{"compound": "Sc3Co2Sn", "space_group": "P4/mmm", "method": "r2SCAN", "remark": "doubtful: it relaxed to a cell whose proportions differ from the given one's by over 8%", "net spin moment [μB per atom]": 0.27}
{"compound": "Cu2MnZrS4", "space_group": "Fmm2, #42", "method": "PBEsol", "net spin moment [μB per atom]": 0.00}
{"compound": "Cd2MnI5Cl", "space_group": "Cm, #8", "system": "[100] axis strained uniaxially by -1.5%", "method": "LDA+U", "net spin moment [μB per atom]": 0.56}
{"compound": "FeRuPt2", "space_group": "P4/mmm, #123", "method": "optB88-vdW", "net spin moment [μB per atom]": 0.89}
{"compound": "MnRuPtAl", "space_group": "F-43m, #216", "method": "HSE06", "net spin moment [μB per atom]": 1.11}
{"compound": "TiVS3Se", "space_group": "Cm, #8", "method": "HSE03", "net spin moment [μB per atom]": 0.20}
{"compound": "MnWV4", "space_group": "F-43m, #216", "method": "WC", "net spin moment [μB per atom]": 0.29}
{"compound": "FePtNi", "space_group": "I4mm, #107", "method": "HSE06", "remark": "doubtful: it relaxed to a cell whose proportions differ from the given one's by over 8%", "net spin moment [μB per atom]": 1.56}
{"compound": "FeCo2Ga", "space_group": "Fm-3m", "system": "+2.4% biaxial strain in the (001) plane, other dimensions held", "method": "LDA", "net spin moment [μB per atom]": 1.28, "expt.": "unstrained FeCo2Ga (Fm-3m): saturation moment per atom 1.292 μB"}
{"compound": "GdSiO", "space_group": "C2/m", "system": "-1% uniaxial strain along [11-20]", "method": "HSE06", "net spin moment [μB per atom]": 0.00}
{"compound": "HfCo5", "space_group": "Cmmm, #65", "method": "LDA", "net spin moment [μB per atom]": 0.87}
{"compound": "stranskiite (CuZn2As2O8)", "method": "PBEsol+SOC", "net spin moment [μB per atom]": 0.08}
{"compound": "WTi2S5Te", "space_group": "P3m1", "method": "r2SCAN+D3(BJ)", "net spin moment [μB per atom]": 0.01}
{"compound": "HfRuVSi2", "space_group": "I-4m2, #119", "method": "LDA", "net spin moment [μB per atom]": 0.00}
{"compound": "RuSeF", "space_group": "P3m1, #156", "system": "fixed RuSF cell", "method": "r2SCAN+rVV10", "net spin moment [μB per atom]": 0.33}
{"compound": "RbFeSe2", "space_group": "C2/c, #15", "system": "+1.6% biaxial (010) strain at constant perpendicular cell length", "method": "LDA", "net spin moment [μB per atom]": 0.00}